{"formula": "ferroelectric LiTaO3", "case": "-2.4% biaxial strain in the (11-20) plane", "measured": "unstrained LiTaO3 (R3c): volume 10.57 Å³/atom (293 K, diffraction)", "xc": "PBEsol", "cell volume per atom [A^3/atom]": 10.2}